DFT results

tetragonal Sn₄IrNi₃Sr₂ (P4̄m2), iridium-193 Mössbauer spectra / DFT-r2SCAN / quadrupole splitting ΔEQ of Ir -0.40 mm/s / Vzz(Ir) -2.59 ×10²¹ V/m² / EFG asymmetry parameter η at the Ir site 0.00
half-Heusler NiTiSb / vdW-DF2 / Ti spin moment 0.00 μB
rhombohedral Al₂IrSr (R3̄m) / DFT-r2SCAN / VLT (10 nm film) 38 %
monoclinic BiMn₃B₄O₁₂ (C2) / r²SCAN+U / root-mean-square displacement of boron atoms along a at 298 K 0.072 Å / square root of the b-axis mean-square displacement of B at 298 K 0.066 Å / r.m.s. amplitude of thermal vibration of B along the c-axis at T = 298 K 0.075 Å / root-mean-square displacement of oxygen atoms along a at 298 K 0.085 Å / square root of the b-axis mean-square displacement of O at 298 K 0.079 Å / r.m.s. amplitude of thermal vibration of O along the c-axis at T = 298 K 0.089 Å
monoclinic TiGeO₄ (P2₁/c), Nb replacing Ti (NbTi), in the growth environment that most promotes this defect / r²SCAN with HSE06 band edges (remark: further charges may be stable) / formation energy with the Fermi level at midgap -0.74 eV
hexagonal Bi₂IrSc₆ (P6̄2m) / DFT-r2SCAN / magnetic ordering (Curie) temperature 136 K / mean-field ordering temperature 206 K / TCW 206 K
tetragonal Sn₂Ca₅Sb (I4/mcm), antimony-121 Mössbauer spectra / DFT-r2SCAN / Sb quadrupole interaction eQV_zz -0.17 mm/s / Vzz(Sb) 0.39 ×10²¹ V/m²
MgVP2O7 (C2) / r²SCAN + spin-orbit coupling / vanadium orbital moment m_orb for the [0.02 0 1] spin direction -0.029 μB
indium vanadate-V, vanadium self-interstitial, in the growth environment that most promotes this defect / r²SCAN with HSE06 band edges (remark: further charges may be stable) / E_form at the VBM (q = +5) -9.63 eV
tetragonal Ga₃Ir₄TaCa₂ (P4̄m2) / DFT-r2SCAN / magnitude of the Ta quadrupole coupling constant 179 MHz / maximum tantalum nuclear quadrupole resonance (NQR) frequency 38.4 MHz
monoclinic Sn₂Ba₆N (P2₁/c) / DFT-r2SCAN / formation energy from the elements -0.73 eV atom⁻¹
tetragonal Ga₅FeSc (P4/mmm) / r²SCAN + spin-orbit coupling / μ_orb of Fe (spins ∥ c) 0.044 μB / orbital moment of Fe for a-axis magnetisation 0.053 μB
orthorhombic Ga₃AuBa (Cmcm), gold-197 Mössbauer spectra / DFT-r2SCAN / quadrupole splitting ΔEQ of Au 1.61 mm/s / Vzz(Au) 15.1 ×10²¹ V/m² / EFG asymmetry parameter η at the Au site 0.16
Cr2Ni6Rh (Fmmm) / r²SCAN + spin-orbit coupling / magnetocrystalline anisotropy constant 0.039 MJ/m³ / E_MCA 0.0042 meV per magnetic atom
orthorhombic PtPd₁₄Fe (Amm2) / DFT-r2SCAN / Vzz(Pt) 2.96 ×10²¹ V/m² / EFG asymmetry parameter η at the Pt site 0.20
monoclinic CuLaSe₂ (P2₁/c), missing Se atom (VSe), reduced coordinates (0.41, 0.11, 0.72), position 4e / DD-RSH-CAM (remark: further charges may be stable) / ε(2+/0) − Ev 1.15 eV / Ec − ε(2+/0) 0.76 eV
tetragonal Co₂Fe₃ (I4/mmm) / r²SCAN + spin-orbit coupling / magnetocrystalline anisotropy constant 0.036 MJ/m³ / E_MCA 0.0026 meV per magnetic atom; vs measured: Fe0.6Co0.4 (alloy): magnetic anisotropy constant 0.0045 MJ/m³ (293 K, K1)
hexagonal AlAuTi₄N₂ (P6̄m2), gold-197 Mössbauer spectra / DFT-r2SCAN / quadrupole splitting ΔEQ of Au -3.82 mm/s / Vzz(Au) -36.0 ×10²¹ V/m² / EFG asymmetry parameter η at the Au site 0.00
monoclinic CrK₂F₈ (C2/m) / DFT-r2SCAN / K 3p orbital occupancy per atom 6.0 / occupied K 3p band center relative to the valence band maximum -9.79 eV / Cr 3d orbital occupancy per atom 3.6 / occupied Cr 3d band center relative to the valence band maximum -4.58 eV / F 2p orbital occupancy per atom 5.5 / occupied F 2p band center relative to the valence band maximum -2.66 eV
rhombohedral OsLi₄H₆ (R3̄c) / DFT-r2SCAN / Vzz(Os) 2.78 ×10²¹ V/m² / EFG asymmetry parameter η at the Os site 0.00 / magnitude of the Os quadrupole coupling constant 57.9 MHz / maximum osmium nuclear quadrupole resonance (NQR) frequency 29.0 MHz
tetragonal Np₂BiN₂ (I4/mmm) / DFT-r2SCAN / net magnetization 1.18 μB/atom
orthorhombic PdIrY₂Si₄ (Amm2), iridium-193 Mössbauer spectra / DFT-r2SCAN / quadrupole splitting ΔEQ of Ir -0.53 mm/s / Vzz(Ir) -3.39 ×10²¹ V/m² / EFG asymmetry parameter η at the Ir site 0.32
rock-salt niobium carbide / r²SCAN0 / mean atomic volume 11.0 A^3/atom; vs measured: volume 11.16 Å³/atom (diffraction)
rhombohedral ScMn₃Cs₂F₁₂ (R3̄m) / r²SCAN + spin-orbit coupling / magnetocrystalline anisotropy field μ₀H_A 1.0 T
amorphous Ti1O1.22N0.52 on 4H-SiC / DFT-r2SCAN (remark: a learned potential made the glass) / density of the dielectric 3.604 g/cc / optical permittivity of the dielectric 6.176
monoclinic SnN₂S₂ (C2/m), holes / HSE06 + spin-orbit coupling / maximum S²σ/τ at 300 K 46 ×10¹⁰ W/(m K² s) / maximum S²σ/τ at 600 K 67 ×10¹⁰ W/(m K² s)
monoclinic VO₂F (vanadium dioxyfluoride) (Cc) / DFT-r2SCAN / root-mean-square displacement of vanadium atoms along a at 298 K 0.077 Å / square root of the b-axis mean-square displacement of V at 298 K 0.071 Å / r.m.s. amplitude of thermal vibration of V along the c-axis at T = 298 K 0.067 Å / root-mean-square displacement of oxygen atoms along a at 298 K 0.104 Å / square root of the b-axis mean-square displacement of O at 298 K 0.102 Å / r.m.s. amplitude of thermal vibration of O along the c-axis at T = 298 K 0.097 Å
KAuPuSe3 (Cmcm) / r²SCAN+rVV10 / occupied Pu 5f band center relative to the valence band maximum -1.43 eV / Se 4p orbital occupancy per atom 4.5 / occupied Se 4p band center relative to the valence band maximum -2.50 eV
Ta2Au (Fmmm) / DFT-r2SCAN / EFG asymmetry parameter η at the Ta site 0.29 / Vzz(Au) -26.7 ×10²¹ V/m² / EFG asymmetry parameter η at the Au site 0.46
monoclinic BeGd₂EuO₅ (P2₁/c) / r²SCAN+U / TCW 17 K
ZnTe(100) (F4̄3m)/CdSnAs₂(100) (I4̄2d), lattice match 3 / r²SCAN+rVV10 / potential step due to the interface dipole 0.20 eV
Co-P-Zr metallic glass (22 at.% P and 7 at.% Zr, balance Co) / DFT-r2SCAN (remark: a learned potential made the glass; the density missed its lab check) / mean coordination by solid-angle shells 11.860 / mean bond length by solid-angle shells 2.536 Å